## CaMoN2 in P63/mmc
PET-MAD-S 1.6 (machine-learned potential) results
volume per atom: 11 Å^3/atom

## RbK2LaCl6 in R3, under uniaxial strain of +3% in the [0001] direction
r2SCAN results
volume per atom: 36 Å^3/atom

## HfSn2S4Se2 in Cm, biaxially strained by +1.2% in the (001) plane
r2SCAN+D3(BJ) results
volume per atom: 24 Å^3/atom

## Mn2N in P63/mmc, under 2 GPa pressure
HSE06 results
volume per atom: 8 Å^3/atom

## HgCN2 in P21/c, biaxially strained by -3% in the (010) plane
r2SCAN+rVV10 results
volume per atom: 14 Å^3/atom
expt.: unstrained HgCN2 (P21/c): volume 15.25 Å³/atom (diffraction)

## CsC in P-62m
LDA results
volume per atom: 29 Å^3/atom

## CaMgAsCl in R-3m
PET-OMAD-S+D3(BJ) (machine-learned potential) results
remark: doubtful: it relaxed to a cell whose proportions differ from the given one's by over 8%
volume per atom: 23 Å^3/atom

## BaZnO2 in Cmcm, +2% biaxial strain in the (010) plane
PET-OMAD-S+D3(BJ) (machine-learned potential) results
volume per atom: 15 Å^3/atom
expt.: unstrained BaZnO2 (P3121): volume 16.84 Å³/atom (diffraction)

## NiAsTe in Pmn21
SevenNet-l3i5 (machine-learned potential) results
volume per atom: 20 Å^3/atom

## MgCuZn2 in I4/mmm
PET-MAD-S 1.6 (machine-learned potential) results
volume per atom: 14 Å^3/atom

## Ga3PSb2 in P3m1, under 0.5 GPa pressure
mBEEF results
remark: doubtful: the cell may not be fully relaxed
volume per atom: 26 Å^3/atom

## AlSb in P63/mmc
HSE06 results
volume per atom: 23 Å^3/atom
expt.: AlSb (F-43m): volume 28.86 Å³/atom (diffraction)

## Au3Ag2In in P-6m2
r2SCAN+SOC results
volume per atom: 18 Å^3/atom

## rock-salt SrO in Fm-3m, under 16 GPa pressure
PBEsol results
volume per atom: 15 Å^3/atom
expt.: SrO (Fm-3m) at ambient pressure: volume 17.01 Å³/atom (diffraction)

## BaO in P42/mnm
r2SCAN results
volume per atom: 27 Å^3/atom

## CaScAu2Ga2 in P-3m1, under 4 GPa pressure
vdW-DF3-opt1 results
volume per atom: 19 Å^3/atom

## infinite-layer CaCuO2, biaxially strained by -1.6% in the (110) plane
PBEsol results
volume per atom: 11 Å^3/atom

## In3AlAs4 in R3m, under uniaxial strain of +1.6% in the [11-20] direction
r2SCAN+D4 results
volume per atom: 27 Å^3/atom

## In2GaP3 in I-4m2
r2SCAN results
volume per atom: 24 Å^3/atom

## MgPb4Te3SSe in Cm
LC-ωPBE+SOC results
volume per atom: 31 Å^3/atom

## Ga3AlN4 in P-43m, biaxially strained by +0.8% in the (001) plane
PET-OMat-S (machine-learned potential) results
volume per atom: 12 Å^3/atom

## hcp Fe in P63/mmc
PET-OMAD-S (machine-learned potential) results
volume per atom: 10 Å^3/atom
expt.: Fe (Im-3m): volume 11.84 Å³/atom (diffraction)

## Ta2VMoC4 in R3m
r2SCAN results
volume per atom: 10 Å^3/atom

## β-CoAl, biaxially strained by +2% in the (111) plane
MACE-MPA-0 (machine-learned potential) results
volume per atom: 12 Å^3/atom

## YCu4Zn2 in I4/mmm
PBEsol results
volume per atom: 14 Å^3/atom

## Pd4Au in Immm, biaxially strained by +1.5% in the (010) plane
HSE06 results
volume per atom: 16 Å^3/atom

## Mg3ZnO4 in Pmmm, under 8 GPa pressure
r2SCAN+rVV10 results
volume per atom: 9 Å^3/atom

## CaCo2SiP in I4mm
r2SCAN results
volume per atom: 14 Å^3/atom

## HfSe2 in Pnma
SevenNet-l3i5 (machine-learned potential) results
volume per atom: 21 Å^3/atom

## ZnPbBiSb in Cc
HSE06 results
volume per atom: 35 Å^3/atom

## HP3-SiS2, under uniaxial strain of +1% in the [100] direction
r2SCAN results
volume per atom: 22 Å^3/atom
expt.: unstrained SiS2 (I-42d): volume 21.34 Å³/atom (diffraction)

## Cu2Si in Cmcm
r2SCAN+rVV10 results
volume per atom: 12 Å^3/atom